{"formula": "Rh2PtTi4", "sg": "R-3m", "xc": "PBEsol", "elastic constant C33 [GPa]": 211.2, "elastic constant C44 [GPa]": 38.02, "highest zone-centre vibration of the computed cell [cm⁻¹]": 268.4, "Poisson's ratio (Hill average)": 0.383, "longitudinal speed of sound in a polycrystal [km/s]": 5.013, "transverse speed of sound in a polycrystal [km/s]": 2.183}
{"formula": "hcp metallic silver", "experimental value": "Ag (Fm-3m): longitudinal speed of sound = 3700 m/s, or 3.7 km/s (298 K, approximate typical value), transverse speed of sound = 1.61 km/s (isotropic); Ag (fcc, Fm-3m): Poisson's ratio = 0.364 (293 K, annealed); Ag (phase not stated): Debye temperature = 215 K (35 to 873 K, calorimetric, mean value fitted over temperature range)", "xc": "HSE06", "elastic constant C33 [GPa]": 143.6, "elastic constant C44 [GPa]": 21.62, "Poisson's ratio (Hill average)": 0.359, "longitudinal speed of sound in a polycrystal [km/s]": 3.516, "transverse speed of sound in a polycrystal [km/s]": 1.649, "elastic Debye temperature [K]": 211.9}
{"formula": "KBaSb", "sg": "P63/mmc", "xc": "r²SCAN", "elastic constant C33 [GPa]": 44.59, "elastic constant C44 [GPa]": 16.98, "Poisson's ratio (Hill average)": 0.262, "longitudinal speed of sound in a polycrystal [km/s]": 3.187, "transverse speed of sound in a polycrystal [km/s]": 1.811, "elastic Debye temperature [K]": 176.6}
{"formula": "rutile-type ruthenia", "xc": "r²SCAN", "elastic constant C33 [GPa]": 576.7, "elastic constant C44 [GPa]": 121.9, "Poisson's ratio (Hill average)": 0.337}
{"formula": "molybdenum hemicarbide (Mo2C)", "sg": "P-3m1", "experimental value": "Mo2C (Pbcn): Poisson's ratio = 0.264 (ultrasonic pulse-echo), longitudinal speed of sound = 6.906 km/s (polycrystal, ultrasonic pulse-echo), transverse speed of sound = 3.905 km/s (polycrystal, ultrasonic pulse-echo), Debye temperature = 559 K (polycrystal, from elastic constants, ultrasonic pulse-echo)", "xc": "PBEsol", "elastic constant C33 [GPa]": 495.9, "elastic constant C44 [GPa]": 140.1, "Poisson's ratio (Hill average)": 0.274, "longitudinal speed of sound in a polycrystal [km/s]": 7.326, "transverse speed of sound in a polycrystal [km/s]": 4.086, "elastic Debye temperature [K]": 587.3}
{"formula": "SrCaAg2P2", "sg": "P-3m1", "xc": "r²SCAN", "elastic constant C33 [GPa]": 83.93, "elastic constant C44 [GPa]": 33.41, "Poisson's ratio (Hill average)": 0.249, "longitudinal speed of sound in a polycrystal [km/s]": 4.798, "transverse speed of sound in a polycrystal [km/s]": 2.772, "elastic Debye temperature [K]": 326.6}
{"formula": "wurtzite gallium mononitride", "sg": "P63mc", "experimental value": "C33 = 398 GPa (wurtzite), C44 = 105 GPa (wurtzite), Poisson's ratio = 0.18 (single crystal, 298 K), microindentation hardness = 10.2 GPa (wurtzite), longitudinal speed of sound = 7.8 km/s (from the single-crystal elastic constants), transverse speed of sound = 4.444 km/s (single crystal, average of measured single-crystal elastic constants)", "xc": "vdW-DF-cx", "elastic constant C33 [GPa]": 381.4, "elastic constant C44 [GPa]": 92.73, "Poisson's ratio (Hill average)": 0.261, "Vickers hardness (empirical estimate) [GPa]": 15.94, "longitudinal speed of sound in a polycrystal [km/s]": 7.396, "transverse speed of sound in a polycrystal [km/s]": 4.208}
{"formula": "MgYCuP2", "sg": "P3m1", "xc": "r²SCAN", "elastic constant C33 [GPa]": 107.6, "elastic constant C44 [GPa]": 49.38, "Poisson's ratio (Hill average)": 0.244, "longitudinal speed of sound in a polycrystal [km/s]": 6.059, "transverse speed of sound in a polycrystal [km/s]": 3.526, "elastic Debye temperature [K]": 437.4}
{"formula": "NbSeS", "sg": "R3m", "case": "1 + 1 superlattice", "xc": "rev-vdW-DF2", "elastic constant C33 [GPa]": 55.05, "elastic constant C44 [GPa]": 11.22, "Poisson's ratio (Hill average)": 0.265}
{"formula": "2H-zinc monosulfide", "experimental value": "C33 = 140.8 GPa, C44 = 28.6 GPa, Poisson's ratio = 0.31 (single crystal); ZnS (F-43m): transverse speed of sound = 2.776 km/s (295 K, Voigt-Reuss-Hill average of measured elastic constants); ZnS (phase not stated): Debye temperature = 309 K (from elastic constants); ZnS (sphalerite, F-43m): longitudinal speed of sound = 5.36 km/s", "xc": "PBEsol", "elastic constant C33 [GPa]": 148.1, "elastic constant C44 [GPa]": 28.32, "Poisson's ratio (Hill average)": 0.312, "longitudinal speed of sound in a polycrystal [km/s]": 5.423, "transverse speed of sound in a polycrystal [km/s]": 2.835, "elastic Debye temperature [K]": 352.3}
{"formula": "Zr3Ru2Ir", "sg": "P4/mmm", "xc": "PBEsol", "elastic constant C33 [GPa]": 308.2, "elastic constant C44 [GPa]": 66.15, "highest zone-centre vibration of the computed cell [cm⁻¹]": 233.0, "Poisson's ratio (Hill average)": 0.348, "longitudinal speed of sound in a polycrystal [km/s]": 5.207, "transverse speed of sound in a polycrystal [km/s]": 2.514}
{"formula": "Ba2Ir3Pt", "sg": "R-3m", "xc": "r²SCAN", "elastic constant C33 [GPa]": 202.9, "elastic constant C44 [GPa]": 57.06, "highest zone-centre vibration of the computed cell [cm⁻¹]": 159.2, "Poisson's ratio (Hill average)": 0.353, "longitudinal speed of sound in a polycrystal [km/s]": 3.732, "transverse speed of sound in a polycrystal [km/s]": 1.780}